Computed values

With PBE+D3(BJ), we obtain for AgAu3O2 (R-3m) a CBM effective mass of 0.80 mₑ.

Calculations on W3MoGeSi7 (Amm2) (biaxial ε_∥ = +1.5%, (010) plane) with PBE yield a D(E) averaged from about 0.4 eV below to about 0.4 eV above E_F of 0.177 states/eV per atom, a strain energy per atom of 8.919 meV/atom and a mean in-plane stress σ_∥ (positive = tensile) of 6.716 GPa.

With PBE, we obtain for Ga3Al3NAs5 (Pmm2) a longest Ga–X distance (X = first-shell neighbor) of 2.460 Å.

Calculations on PrBi2O4I (P4/mmm) with r²SCAN yield a D(E) averaged from about 0.2 eV below to about 0.2 eV above E_F of 0.284 states/eV per atom, a spin polarization near the Fermi level of 92.92 % and a largest local spin magnetic moment μ_spin of 1.782 Bohr magnetons.

Calculations on LaRh3 (R-3m) with RPBE yield a calculated electronic band gap of 0.00 eV. When LaRh3 (CeNi3 type, P63/mmc) is measured, the band gap is 0 eV (a metal, no gap).

Calculations on KInSe2 (I-42d) with LDA+U yield a calculated smallest direct gap of 1.210 eV. When KInSe2 (C2/c) is measured, the band gap is 2.71 eV (film, UV/visible spectroscopy).

With CHGNet 0.3.0 (machine-learned potential), we obtain for CaAu5 (F-43m) (biaxial ε_∥ = -3%, (111) plane) a V/N of 20.2 Å^3/atom.

Calculations on ZrGe3O8 (Pm) (on the lattice of ZrTi3O8) with PBEsol yield a calculated electronic band gap of 2.22 eV.